DFT results

Within r2SCAN meta-GGA, BiPd₆O₈ (Fm3̄m) is found to have an EFG tensor eigenvalue Vzz for Bi of 0.00 ×10²¹ V/m², an EFG tensor eigenvalue Vzz for O of -6.41 ×10²¹ V/m², an O quadrupolar asymmetry parameter ηQ of 0.00, an absolute value of the nuclear quadrupole coupling constant of oxygen of 3.97 MHz and a highest O NQR frequency of 1.19 MHz.
Within r2SCAN meta-GGA, Cu₇PSe₆ (Pna2₁) is found to have a volume of 18.4 Å³ per atom. Experimentally, it has a volume of 18.37 Å³/atom (diffraction).
Within r2SCAN meta-GGA, PtRhO₂ (R3̄m) is found to have an ε2 at 3 eV excluding the intraband (Drude) term of 14 and an ε2 at 5 eV excluding the intraband (Drude) term of 3.0.
Sc5Rh2Ga5 (Immm) was studied in r2SCAN meta-GGA, where its volume equals 18.0 Å³ per atom.
VFePt₆ (P4/mmm) was studied in r2SCAN meta-GGA, where its ρλ product along the least favorable axis equals 18.2 ×10⁻¹⁶ Ω m² and its degree of transport spin polarisation equals 9 %.
Within r2SCAN+rVV10 shifted to the HSE06 gap, C₄H₁₈CaCl₂O₈ (C2/c) is found to have a direct optical absorption onset E_onset at 1 μm⁻¹ of 7.25 eV, a computed absorption threshold measured from the band-gap energy of 0.33 eV, a direct optical absorption onset E_onset at 10 μm⁻¹ of 7.78 eV, a direct optical absorption coefficient α at λ = 589 nm of 0.00 per μm and a η_max of an ideal 0.5 μm thick solar cell (direct transitions only) of 0.0 %.
Pb(N₃)Cl (P2₁/m) was studied in r2SCAN meta-GGA, where its minimum N–N interatomic distance equals 1.16 Å, its shortest Pb–N distance equals 2.75 Å and its shortest Pb–Cl distance equals 2.94 Å.
Within r2SCAN meta-GGA, CaZn2Al2 (P4/nmm) is found to have an unscreened free-electron (Drude) plasma energy of 6.16 eV, a lowest of the three principal unscreened plasma energies of 6.06 eV, a lowest volume plasmon energy Ep of 13.03 eV, a fraction of incident sunlight absorbed by an opaque specimen of 37 %, a luminous transmittance of a 10 nm thick film of 20 % and a spectral width of the indefinite-permittivity range of 0.00 eV.